| crystal | symmetry | system | method | remark | result | measured |
|---|---|---|---|---|---|---|
| Sr<sub>4</sub>Al<sub>6</sub>O<sub>13</sub> | I-43m, #217 | - | an estimate of Ce³⁺'s light (r²SCAN+U ΔSCF and a learned potential's force constants) | - | estimated Stokes shift for trivalent cerium 0.72 eV; estimated PL linewidth of each Ce(III) doublet component at T = 300 K 332 meV | - |
| LuZnGaO4 | R3m | - | DFT (r2SCAN) | - | formation energy per atom -2.6 eV atom⁻¹ | - |
| Zr<sub>5</sub>Ga<sub>3</sub> | I4/mcm, #140 | (101) facet | DFT (r2SCAN) | - | surface energy per unit area 1.8 J/m^2 | - |
| Ag<sub>2</sub>BiCuO<sub>4</sub> | P1, #1 | (011) facet | DFT (r2SCAN) | - | surface energy per unit area 0.7 J/m^2 | - |
| Zr2Se | P63/mmc | - | r²SCAN+rVV10 | - | shear elastic modulus 58 GPa; Young's modulus 150 GPa | - |
| Fe<sub>3</sub>B<sub>2</sub> | P4/mbm, #127 | - | DFT (r2SCAN) | - | cell volume per atom 9 Å3/atom | - |
| Sc<sub>3</sub>Te | Cmcm, #63 | - | r²SCAN+rVV10 | - | equilibrium crystal shape (ECS) elongation 1.03; flatness of the Wulff polyhedron 1.07; dominant facet family's share of the equilibrium crystal shape (ECS) area 36 %; average surface energy γ<sub>avg</sub> of the Wulff particle 1.14 J/m^2; formation energy of a 5 nm nanoparticle -0.479 eV atom⁻¹; sphericity of the Wulff shape 0.95 | - |
| Mn16O31Cl | Fmm2 | - | r²SCAN+U | - | cell volume per atom 10 Å3/atom | - |
| LiLaCuGe<sub>2</sub> | I-4m2, #119 | - | DFT (r2SCAN) | - | cell volume per atom 19 Å3/atom | - |
| RbCrV2O7 | P2/c | - | r²SCAN+rVV10 | - | calculated band gap 1.3 eV | - |
| CdZn8Fe3(PO4)8 | P-1 | - | r²SCAN+U | the magnetic order is undecided | magnetic moment per atom 0.2 μ_B/atom | - |
| Sr<sub>4</sub>NiZn<sub>3</sub> | Pmm2, #25 | - | DFT-PBEsol | - | cell volume per atom 29 Å3/atom | - |
| ordered Ge<sub>0.5</sub>Si<sub>0.5</sub>O<sub>2</sub> | P3<sub>1</sub>21, #152 | (01-12) facet | DFT (r2SCAN) | - | surface energy per unit area 1.0 J/m^2 | - |
| HfCr47C48 | P-62m | - | DFT (r2SCAN) | - | calculated density 6.68 g/cm³; decomposition energy (negative if stable) 126 meV atom⁻¹; cohesive energy of the solid 5.48 eV atom⁻¹; D(E<sub>F</sub>) 0.32 per eV per atom | - |
| Nb<sub>2</sub>Co<sub>3</sub>Ge | P6<sub>3</sub>/mmc, #194 | (20-23) facet | DFT (r2SCAN) | - | surface energy per unit area 2.5 J/m^2 | - |
| Heusler Ni<sub>2</sub>MnSb | - | - | DFT (r2SCAN) | - | magnetic moment per atom 1.1 μ_B/atom | saturation moment per atom = 0.8175 μB (low-temperature magnetization) |
| M'-type yttrium tantalate | - | - | r²SCAN+rVV10 | - | electron density-of-states effective mass 2.97 m_0; valence-band DOS effective mass 2.42 m_0; minimum interband spacing to the next-higher band over near-edge electron states 0.12 eV; electron effective mass in the lightest direction 1.25 m_0; effective electron mass m<sub>n</sub>* in the direction of largest mass 2.49 m_0; energy separation between the CBM and the opposite-spin conduction band edge 0.00 eV | - |
| CdGeN2 | Pna21 | - | hybrid DFT (HSE06) | - | calculated band gap 2.2 eV | - |
| MnAl<sub>2</sub> | P4/mmm, #123 | (001) facet | RPBE | on (001), nearest to Al | E<sub>a</sub>(H<sub>2</sub>(g) dissociative adsorption, RPBE) 0.478 eV; E<sub>TS</sub> for H<sub>2</sub> dissociation in RPBE 0.48 eV | - |
| TaMnSi | P-62m, #189 | (131) facet | DFT (r2SCAN) | on the MnSi side of (131), nearest to Mn | E<sub>FS</sub>(H<sub>2</sub> dissociation, adjacent fragments, r²SCAN) -1.73 eV | - |
| zinc-blende boron phosphide | - | - | r²SCAN's harmonic phonons | - | ΔE<sub>g</sub>(ZPR) at fixed lattice constants with r²SCAN phonons -109 meV; fixed-cell band-gap renormalisation at 300 K using r2SCAN phonons -127 meV | - |
| ScB<sub>3</sub>O<sub>6</sub> | Ibam, #72 | - | DFT (r2SCAN) | - | magnetic moment per atom 0.0 μ_B/atom | - |
| SnSe3 | Cmcm | (111) surface | r²SCAN+rVV10 | - | WF 4.9 eV | - |
| ZrTi<sub>5</sub>C<sub>3</sub> | C2/m, #12 | W as a dilute alloying solute | DFT (r2SCAN) | - | solution enthalpy ΔH<sub>sol</sub> of tungsten 0.11 eV; enthalpy of solution of W at saturation 0.32 eV; change in crystal volume on incorporating a single tungsten impurity -8.6 Å^3 | - |